Calculated properties

crystal & space group & functional & remark & result & experiment \\
\hline
tetragonal Mn2B & I4/mcm & r2SCAN+D3 & - & site-resolved spin magnetic moment of Mn 2.56 Bohr magnetons; site-resolved spin magnetic moment of B 0.01 Bohr magnetons & - \\
crednerite MnCuO2 & - & BLYP & - & site-resolved spin magnetic moment of Mn 3.12 Bohr magnetons & ordered moment = 3.03 μB (for Mn, roughly, at 4 K, by neutron diffraction, on a powder) \\
tetragonal MnNi intermetallic & P4/mmm, #123 & OFR2 & - & site-resolved spin magnetic moment of Mn 3.17 Bohr magnetons; site-resolved spin magnetic moment of Ni 0.00 Bohr magnetons & MnNi (L1_0, P4/mmm): ordered moment = 3.8 μB (for Mn) \\
beta-MnS & - & r2SCAN+D3 & - & site-resolved spin magnetic moment of Mn 4.09 Bohr magnetons & ordered moment = 5 μB (β, for Mn, 4.7 K) \\
tetragonal MnSn2 intermetallic & I4/mcm, #140 & r2SCAN+D3 & - & site-resolved spin magnetic moment of Mn 3.50 Bohr magnetons & ordered moment = 2.33 μB (tetragonal, for Mn, 4.2 K) \\
MnGeP2 chalcopyrite & - & r2SCAN+D3 & D3 may have made this false & site-resolved spin magnetic moment of Mn 3.86 Bohr magnetons & - \\
tetragonal MnNa2Ge2Se6 & I4/mcm, #140 & LAK & - & site-resolved spin magnetic moment of Mn 4.37 Bohr magnetons & - \\
alpha-MnSO4 & - & optB86b-vdW & - & site-resolved spin magnetic moment of Mn 4.11 Bohr magnetons & ordered moment = 4.8 μB (for Mn, 4.2 K, neutron powder diffraction) \\